Calculations on I substituting for Se (next to 3 Hf) in HfSnSe4 (space group P-3m1) (1 in 16) with LDA (remark: doubtful) yield a total magnetic moment per cell of 0.000 μ_B and a largest single-site spin moment (m$_{max}$) of 0.000 μ_B.
With PBEsol, we obtain for AsSSe$_{2}$Tl$_{3}$ (space group Cm) a ΔE$_{f}$ of -0.27 eV per atom.
With WC, we obtain for VAlBi (space group P3112) (remark: doubtful: it includes the strain energy of another functional's geometry) a ΔE$_{f}$ of 0.20 eV per atom.
With PBEsol, we obtain for the (010) surface of brookite TiO2 (space group Pbca) (13.9 Å film) an ionization potential of 7.57 eV. Experimentally, TiO2 (phase not stated) has an ionisation energy of 7.3 eV.
Calculations on a neutral N interstitial in InAl3N3P (space group Cm) (24-atom cell, from the pure elements) with r2SCAN (remark: doubtful: it includes the strain energy of another functional's geometry) yield a defect formation energy of 1.23 eV.
Calculations on beta-Sn (space group I41/amd) with PBEsol yield an electronic density of states near the Fermi level (within about 0.4 eV) of 0.497 states/eV per atom.
Calculations on the (100) surface of BaScO2I (space group Cmcm) (12.1 Å film) with SevenNet-l3i5+D3(BJ) (machine-learned potential) yield an E$_{surf}$ of 1.01 J m-2.
With PET-OMAD-S (machine-learned potential), we obtain for HgIn$_{4}$S$_{8}$Zn (space group F-43m) a transverse wave speed c$_{T}$ in a polycrystalline solid of 2.057 km s⁻¹ and an elastic Debye temperature θ$_{D}$ of 245.6 K.
Calculations on an atomically thin sheet of Al$_{2}$GaIn$_{3}$Se$_{6}$ with PBE+rVV10L (remark: doubtful) yield an ionization potential of 5.92 eV.
With r2SCAN, we obtain for a (001) film of AlCu (about 13 Å thick (on the ordered crystal's own axes), with Au for the outermost Cu) an electron work function of 4.78 eV.
With r2SCAN, we obtain for the (100) surface of Fe6AlAsN2 (space group I-42m) (7.8 Å film) an electronic density of states near the Fermi level (within about 0.2 eV) of 0.636 states/eV per atom, a spin polarization around the Fermi energy of -42.10 % and a largest single-site spin moment (m$_{max}$) of 2.342 μ_B.
With HSE06@PBE, we obtain for the (010) surface of Ag$_{2}$F$_{5}$Na$_{3}$ (space group Immm) (4.9 Å film) a theoretical minimum direct band gap of 3.664 eV.
Calculations on the (11-20) surface of MgZn2Se3 (space group P3m1) (6.1 Å film) with LDA (remark: doubtful: it includes the strain energy of another functional's geometry) yield an E$_{surf}$ of 0.55 J m-2.
Calculations on a (110) surface slab of IrV (about 8 Å thick, with Pt for the outermost Ir) with PBE yield a theoretical VBM–CBM gap of 0.00 eV.
Calculations on a neutral tellurium vacancy (V$_{\mathrm{Te}}$) (site 1 of 6) in a sheet of InSb$_{3}$Te$_{6}$ (20-atom cell) with HSEsol (remark: doubtful) yield an electron affinity of 4.55 eV.
Calculations on HfNb2 (space group P-3m1) with PET-OMAD-S (machine-learned potential) yield a ΔE$_{f}$ of 0.08 eV per atom.
Calculations on antimony incorporated on the sulfur sublattice (Sb$_{\mathrm{S}}$) (next to 3 Hf) in a sheet of Hf$_{2}$S$_{6}$Zr (1 in 18) with LDA yield an electron work function of 5.71 eV.
Calculations on nitrogen incorporated on the carbon sublattice (N$_{\mathrm{C}}$) (site 3 of 5) in C$_{5}$Si$_{4}$Sn (space group R3m) (1 in 20) with LDA yield a substitution energy of -0.41 eV.
With LDA, we obtain for the (110) surface of Si (9.6 Å film, hydrogen-capped) a theoretical VBM–CBM gap of 0.92 eV. As measured, bulk Si (diamond cubic, Fd-3m) has a band gap of 1.12 eV (300 K, absorptance spectroscopy with Tauc analysis).
Calculations on rutile-type IrO$_{2}$ with PBE yield an electronic density of states near the Fermi level (within about 0.4 eV) of 0.470 states/eV per atom.
With r2SCAN, we obtain for a (001) film of TiSi2 (about 7 Å thick) an electron work function of 4.50 eV.
Calculations on the (0001) surface of hcp Ag (space group P63/mmc) (9.5 Å film) with SCC-DFTB (tight binding) yield an electronic density of states near the Fermi level (within about 0.2 eV) of 0.357 states/eV per atom.
Calculations on the (11-20) surface of C$_{4}$Si$_{3}$Sn (space group P3m1) (6.4 Å film) with LDA yield an ionization potential of 5.38 eV.
Calculations on GaScAl2O6 (space group R3) with PW91 yield a harmonic mean of the directional hole effective masses of 1.649 m_0.
Calculations on beryllium incorporated on the boron sublattice (Be$_{\mathrm{B}}$) in zinc-blende BSb (1 in 16) with r2SCAN+D3(BJ)-ATM yield a substitution energy of -0.14 eV.
Calculations on the (110) surface of HgSnTi$_{2}$ (space group Pmmm) (7.3 Å film) with PBEsol yield a nearest-neighbor distance averaged over all atoms of 2.845 Å, a separation of the film's two opposite outermost atomic planes of 5.482 Å and a shortest interatomic distance of 2.788 Å.
With LDA (VWN), we obtain for CoFe$_{2}$MnNi$_{2}$ (space group P2/m) a magnetic moment of 1.94 μB/atom.
Calculations on Al$_{3}$As$_{4}$Ga (space group P-43m) with PBE yield a volume per atom of 23.6 Å³ per atom.
Calculations on phosphorus incorporated on the sulfur sublattice (P$_{\mathrm{S}}$) (site 2 of 2) in GaIn$_{3}$S$_{2}$Se$_{2}$ (space group P3m1) (1 in 8) with PBE0 yield a theoretical max. energy gap near E$_{F}$ of 0.885 eV and a theoretical energy gap between occupied and unoccupied states of 0.000 eV.
With PBE, we obtain for a (010) surface slab of AlAsBa$_{2}$ (about 8 Å thick (on the ordered crystal's own axes), with In for the outermost Al) a nearest-neighbor distance averaged over all atoms of 3.062 Å, a thickness d from the bottommost to the topmost atom of 5.548 Å and a nearest-neighbor distance between a substituted site and the rest of the film of 2.777 Å.
With r2SCAN, we obtain for the (010) surface of CrTaN2 (space group Cm) (6.2 Å film) (remark: not the ground state; doubtful: it includes the strain energy of another functional's geometry) an E$_{surf}$ of 1.78 J m-2.
With PBE, we obtain for the (010) surface of GeO$_{4}$Si (space group Cmmm) (6.2 Å film) a theoretical VBM–CBM gap of 2.30 eV.